crystal  symmetry  system  measured  method  remark  result
Ga2AlNAs2  No. 119  (100)-oriented surface, 7.6 Å thick film  -  r2SCAN meta-GGA  doubtful: it includes the strain energy of another functional's geometry  surface energy per unit area 0.65 J m⁻²
SnC7  No. 215  Al incorporated on the Sn sublattice, 1 in every 4 substituted  -  PW91  doubtful: it includes the strain energy of another functional's geometry  energy of substitution -4.25 eV
NiTeSe  No. 156  neutral Se monovacancy, 27-atom supercell, referenced to the pure elements  -  rev-vdW-DF2  -  defect formation enthalpy ΔH_f 1.35 eV
InGaZnO4  No. 160  -  InGaZnO4 (R-3m): band gap 3.27 eV (powder, optical gap)  PBE+D3  -  theoretical bandgap energy 1.22 eV
ordered Mg0.8Zn0.2O  No. 87  (110)-oriented surface, 18.9 Å thick film  -  DFT (PBE)  -  CBM depth below vacuum 2.25 eV
InAgTe2  No. 113  -  InAgTe2 (I-42d): volume 33.02 Å³/atom (diffraction)  DFT (PBE)  -  atomic volume 29.9 Å^3/atom
zinc-blende CdTe  -  (110)-oriented surface, 9.3 Å thick film  CdTe (zinc blende, F-43m): electron affinity 4.28 eV (300 K)  LAK  -  CBM depth below vacuum 3.69 eV
InGaSSe  P-6m2  -  -  PBE+D3(BJ)  -  lattice parameter a 3.820 Å; lattice constant c 16.16 Å
Mg4AsCl5  P-62m  -  -  HSE06 hybrid DFT  -  theoretical bandgap energy 3.61 eV
ordered KCl0.5Br0.5  No. 166  (11-20)-oriented surface, 6.6 Å thick film  -  DFT (PBE)  -  theoretical minimum direct band gap 3.708 eV
Pb3ZrHfTiO9  No. 6  -  -  DFT (PBEsol)  -  atomic volume 13.6 Å^3/atom
MnAl  P4/mmm  -  -  DFT-LDA  -  net magnetization 1.18 μ_B/atom
NaBaP  No. 189  (10-10)-oriented surface, 20.4 Å thick film  -  B3LYP  -  theoretical minimum direct band gap 1.433 eV
fcc Ni  -  -  ordered moment 0.6 μB (fcc, for Ni, 0 K, neutron diffraction)  r2SCAN meta-GGA  -  density of electronic states g(E) within roughly 0.4 eV on either side of the Fermi level 1.187 states/eV per atom; degree of spin polarisation around E_F -77.28 %; largest single-site spin moment (m_max) 0.862 μB
Nb3Ga2  P4/mbm  -  -  DFT-LDA  -  density of electronic states g(E) within roughly 0.4 eV on either side of the Fermi level 0.433 states/eV per atom
In4AlP3As2  Cm  (010) surface, 6.2 Å film  -  DFT (PBEsol)  -  surface energy per unit area 0.73 J m⁻²
W4Se7S  -  sheet  -  DFT (PBEsol)  doubtful  CBM depth below vacuum 3.47 eV
Mg3AlBS6  No. 31  -  -  PET-MAD-S 1.6 (machine-learned potential)  -  formation enthalpy -1.32 eV per atom
NbW  No. 67  (010)-oriented surface, 4.5 Å thick film  -  DFT (PBEsol)  -  surface energy per unit area 2.97 J m⁻²
ordered Sn0.2Ge0.2Si0.6  No. 160  P incorporated on the Si sublattice (site 2 of 6), 1 in every 18 substituted  -  DFT (PBEsol)  doubtful: it relaxed to a cell whose proportions differ from the given one's by over 8%  density of electronic states g(E) within roughly 0.4 eV on either side of the Fermi level 0.146 states/eV per atom
AgTe3  No. 229  -  -  PET-OMAD-S (machine-learned potential)  -  formation enthalpy -0.02 eV per atom
ordered PtGe0.125Si0.875  No. 6  As incorporated on the Si sublattice (site 2 of 7), with 14.3% arsenic  -  DFT (PBEsol)  -  density of electronic states g(E) within roughly 0.4 eV on either side of the Fermi level 0.284 states/eV per atom
Sc2Al  No. 194  (11-20)-oriented surface, 4.9 Å thick film  -  rev-vdW-DF2  -  surface energy per unit area 1.37 J m⁻²
CdHgZr2S6  No. 155  -  -  HSE06@PBE  -  theoretical bandgap energy 2.03 eV
ordered Hf0.5Zr0.5N  No. 164  Ti incorporated on the Hf sublattice, 1 in every 8 substituted  -  DFT (PBE)  -  density of electronic states g(E) within roughly 0.4 eV on either side of the Fermi level 0.265 states/eV per atom
rutile GeO2  No. 136  B incorporated on the Ge sublattice, 1 in every 8 substituted  -  r2SCAN meta-GGA  -  lattice parameter a 4.455 Å; lattice constant c 2.831 Å; average nearest-neighbor distance at the 6-coordinate dopant site 1.984 Å; ΔV/V (per-atom volumes) 0.175 %
TlBS3  No. 14  (010)-oriented surface, 17.6 Å thick film  -  HSE06@PBE  -  theoretical minimum direct band gap 2.959 eV
orthorhombic GeS  Pnma  sheet, 2 layers  bulk GeS (Pnma): smallest direct gap 1.7 eV (single crystal, 20 K, photoreflectance)  PBE0@PBE  -  theoretical minimum direct band gap 2.793 eV
FeNiB2  P21/m  -  -  WC  -  density of electronic states g(E) within roughly 0.2 eV on either side of the Fermi level 0.385 states/eV per atom
WMoSe2Te2  No. 6  -  -  PET-MAD-S 1.6 (machine-learned potential)  doubtful: it includes the strain energy of another functional's geometry  formation enthalpy -0.41 eV per atom
TlGaSeTe  R3m  sheet, 1 layer  -  PBEsol+D3  doubtful  CBM depth below vacuum 3.75 eV
1T-CrTe2  No. 164  sheet, N = 4 layers  -  DFT (PBEsol)  -  net magnetization 0.81 μ_B/atom